| Formula | Space group | System | Functional | Remark | Result | lab value |
|---|---|---|---|---|---|---|
| CS14 | #166 | at p = 1 GPa | HSE06+D3 | - | volume 24.9 Å³/atom | CS14 (R-3m) at ambient pressure: volume = 25.30 Å³/atom (diffraction) |
| HfTiSi2C4 | #156 | - | DFT (PBEsol) | - | formation energy -0.10 eV/atom | - |
| Zn2Pb3S3Se2 | #166 | - | WC | - | calculated band gap 0.00 eV | - |
| CaSbNO2 | I4/mcm | - | WC | - | formation energy -1.37 eV/atom | - |
| C4F6 | #166 | at p = 1.5 GPa | r²SCANh | - | calculated band gap 7.29 eV | - |
| BaSrAu2S2H2 | #99 | - | r2SCAN meta-GGA | - | volume 19.5 Å³/atom | - |
| Sc2Bi2Sb2S9 | #8 | - | rev-vdW-DF2 | doubtful | mean electron effective mass 0.83 m_e | - |
| beta-NaC2N3 | - | - | PET-OMat-S (machine-learned potential) | - | volume 14.8 Å³/atom | NaC2N3 (P21/c): volume = 12.49 Å³/atom (295 K, diffraction) |
| strontium calcium titanium nitride SrCaTi2N4 | #99 | - | DFT (PBEsol) | - | lowest optical phonon at the zone centre (negative if imaginary) 110.6 cm⁻¹ | - |
| VPd6In intermetallic | #123 | - | WC | - | net magnetic moment 0.07 μB/atom | - |
| C2As2F12N2Te4 | #14 | - | r²SCAN0 | - | calculated smallest direct gap 2.988 eV | - |
| AuCu3 intermetallic | #129 | - | rSCAN | doubtful: it includes the strain energy of another functional's geometry | formation energy 0.01 eV/atom | AuCu3 (Pm-3m): formation enthalpy = -29 kJ/mol (320 K) |
| Ni2In intermetallic | #227 | - | DFT (PBEsol) | - | formation energy -0.05 eV/atom | - |
| cesium rubidium palladium silicide CsRbPdSi2 | #156 | - | DFT-LDA | - | formation energy 0.04 eV/atom | - |
| Co3Ni2Cu | C2/m | - | SevenNet-0 (machine-learned potential) | - | bulk modulus 190 GPa | - |
| MoCo3 intermetallic | #139 | - | PBEsol+SOC | - | net magnetic moment 0.40 μB/atom | - |